First-principles data

orthorhombic TaPt2 (space group Immm, no. 71) | HSE06 (remark: without LO-TO splitting) | highest optical phonon frequency at Γ 175 1/cm
tetragonal AgPt (space group P4/nmm, no. 129) | HSE12 (remark: without LO-TO splitting) | highest optical phonon frequency at Γ 180 1/cm
hexagonal Y3Sc3RhSi2 (space group P-62m, no. 189) | PET-MAD-S 1.6 (machine-learned potential) (remark: without LO-TO splitting) | highest optical phonon frequency at Γ 264 1/cm
tetragonal Sr2PdAuN (space group P4/mmm, no. 123) | HSE06 (remark: without LO-TO splitting) | highest optical phonon frequency at Γ 609 1/cm
cubic SiSe2 (space group Pa-3, no. 205) | MACE-MPA-0 (machine-learned potential) (remark: without LO-TO splitting) | highest optical phonon frequency at Γ 242 1/cm; vs observed: SiSe2 (bulk chain structure of edge-sharing tetrahedra, Ibam): highest zone-centre phonon 515 cm⁻¹ (Raman)
orthorhombic ZrSi2C3 (space group Imm2, no. 44) | r2SCAN (remark: without LO-TO splitting) | highest optical phonon frequency at Γ 798 1/cm
Ti3Pd (space group Pm-3n) | MACE-MPA-0 (machine-learned potential) (remark: without LO-TO splitting) | highest optical phonon frequency at Γ 292 1/cm
B7N4Sb3 (space group I-4m2) | PBEsol (remark: without LO-TO splitting) | highest optical phonon frequency at Γ 1104 1/cm
NaGaAs (space group C2/m), at 3 GPa | r2SCAN (remark: without LO-TO splitting) | highest optical phonon frequency at Γ 277 1/cm
orthorhombic Ag2MgGeS2Se2 (space group Fmm2, no. 42) | PBEsol (remark: without LO-TO splitting) | highest optical phonon frequency at Γ 341 1/cm
cubic Ti6Al2N (space group Fm-3m, no. 225) | MACE-MPA-0 (machine-learned potential) (remark: without LO-TO splitting) | highest optical phonon frequency at Γ 416 1/cm
CdHgZn2S4 (space group Cm) | PBEsol (remark: without LO-TO splitting) | highest optical phonon frequency at Γ 317 1/cm
trigonal BaSbAsO6 (space group P312, no. 149), external pressure of 16 GPa | PBEsol (remark: without LO-TO splitting) | highest optical phonon frequency at Γ 751 1/cm
tetragonal CaCo2Ge2 (space group I4/mmm, no. 139) | HSEsol (remark: without LO-TO splitting) | highest optical phonon frequency at Γ 327 1/cm
RbAgS (space group P63/mmc) | LDA (remark: without LO-TO splitting) | highest optical phonon frequency at Γ 226 1/cm
chalcopyrite CuGaSe2 (space group I-42d) | r2SCAN (remark: without LO-TO splitting) | highest optical phonon frequency at Γ 248 1/cm; vs observed: highest zone-centre phonon 273 cm⁻¹ (chalcopyrite, single crystal, E mode, Raman)
In2SbGaAlAs5 (space group Cm), +4.5% uniaxial strain along [001] | PBEsol (remark: without LO-TO splitting) | highest optical phonon frequency at Γ 339 1/cm
tetragonal Sr3Ga2O6 (space group I4/mmm, no. 139) | PBEsol (remark: without LO-TO splitting) | highest optical phonon frequency at Γ 635 1/cm
tetragonal AgGa3As2Te2 (space group P-4m2, no. 115) | PBEsol (remark: without LO-TO splitting) | highest optical phonon frequency at Γ 251 1/cm
galena (PbS), -2% isotropic strain within the (111) plane | PET-OMAD-S (machine-learned potential) (remark: without LO-TO splitting) | highest optical phonon frequency at Γ 87 1/cm; vs observed: unstrained PbS (Fm-3m): highest zone-centre phonon 65.04 cm⁻¹ (300 K, zone-centre TO phonon)
rhombohedral Cs2Rb2BeAsP (space group R3m, no. 160) | r2SCAN+D3(BJ)-ATM (remark: without LO-TO splitting) | highest optical phonon frequency at Γ 838 1/cm
tetragonal CuIn2AsSe2 (space group I-4m2, no. 119), +1.5% isotropic strain within the (001) plane | PBEsol+SOC (remark: without LO-TO splitting) | highest optical phonon frequency at Γ 216 1/cm
hexagonal Al4SiC4 (space group P6_3mc, no. 186), +3% axial strain in the [1-100] direction | HSE06 (remark: without LO-TO splitting) | highest optical phonon frequency at Γ 932 1/cm
tetragonal YAg2Zn2 (space group I4/mmm, no. 139) | LDA (remark: without LO-TO splitting) | highest optical phonon frequency at Γ 274 1/cm